DFT results

## AgCuMo5Ti in No. 25
HSE03 results
theoretical band gap: 0.0 eV

## In3Zn3As2PTe3 in No. 8
DFT (r2SCAN) results
theoretical band gap: 0.7 eV

## GaInS3 in No. 36, (010) biaxial strain, ε = +1.5%
HSE12+SOC results
theoretical band gap: 2.9 eV
measured: unstrained GaInS3 (P61): band gap = 2.73 eV (imaging spectroscopic ellipsometry)

## Sr2BaIn in P4mm
DFT (r2SCAN) results
theoretical band gap: 0.0 eV

## InAlY2O6 in No. 14, with the lattice vectors of Sc2AlInO6
r²SCAN0+SOC results
theoretical band gap: 8.0 eV

## AuNb3Ta in No. 8
DFT (r2SCAN) results
theoretical band gap: 0.0 eV

## Mn2V3TaTi4 in No. 38, +2% uniaxial strain parallel to [100]
HSE03+SOC results
theoretical band gap: 0.0 eV

## InZnCsCl6 in No. 149
B1WC results
theoretical band gap: 5.1 eV

## MgSrSF2 in No. 99
hybrid DFT (HSE06) results
theoretical band gap: 4.6 eV

## AlSc2Y2N5 in No. 160, uniaxially strained by +2% along [1-100], zero transverse strain
DFT (r2SCAN) results
theoretical band gap: 0.5 eV

## rutile VO2 in No. 136, +2% uniaxial strain parallel to [110]
HSE12s results
remark: doubtful
theoretical band gap: 1.0 eV
measured: unstrained VO2 (P21/c): band gap = 0.7 eV (300 K)

## GaInAlAsP2 in No. 20
SOGGA results
theoretical band gap: 1.3 eV

## WScAcO6 in No. 149
HSE12+SOC results
theoretical band gap: 5.2 eV

## Al2PAs in No. 156, (0001) biaxial strain, ε = -1.2%
PBEsol+D3(BJ) results
theoretical band gap: 1.5 eV

## RhScLiP in No. 216
r²SCAN50 results
theoretical band gap: 2.7 eV

## Sn2Ge3SeTe4 in No. 160
hybrid DFT (HSE06) results
theoretical band gap: 0.6 eV

## Zn2K3RbAs2H2 in No. 6
hybrid DFT (HSE06) results
theoretical band gap: 2.4 eV

## MgScCo2Ni2 in Imm2
PBEsol+SOC results
theoretical band gap: 0.0 eV

## GaInSc2N4 in No. 156, +0.8% uniaxial strain parallel to [0001]
DD-r²SCANH results
theoretical band gap: 2.6 eV

## Ag2PdLa in No. 160
hybrid DFT (HSE06) results
theoretical band gap: 0.0 eV

## Al2Ti5 in No. 12
HISS results
theoretical band gap: 0.0 eV

## TiSSe in No. 11
r²SCAN+SOC results
theoretical band gap: 0.0 eV

## Ta3Nb3As3Sb2P in C2
r²SCAN+SOC results
theoretical band gap: 0.0 eV

## HfTiSi2O8 in C222, -1.5% uniaxial strain along [010]
DD-PBE0 results
theoretical band gap: 4.8 eV

## D03-ordered AlFe3, (001) biaxial strain, ε = -1%
WC results
theoretical band gap: 0.0 eV
measured: unstrained AlFe3 (Fm-3m): band gap = 0 eV (metallic, no gap)

## Al2InScO6 in No. 164, pressure: 8 GPa
rMS-RPBEl results
theoretical band gap: 3.4 eV

## AlIrHfMg in No. 216
r²SCAN+D3(BJ)-ATM results
theoretical band gap: 1.2 eV

## TiMoN2 in Amm2
DFT (PBEsol) results
theoretical band gap: 0.0 eV

## Zr2Sc8CdMg in No. 139
DFT (r2SCAN) results
theoretical band gap: 0.0 eV

## Zn3Rh2Y in No. 191
hybrid DFT (HSE06) results
theoretical band gap: 0.0 eV

## HfSi5C6 in No. 146
DSH results
theoretical band gap: 2.4 eV

## Ta2SiC in No. 166, with the lattice vectors of Ta2GaC
DFT (LDA) results
theoretical band gap: 0.0 eV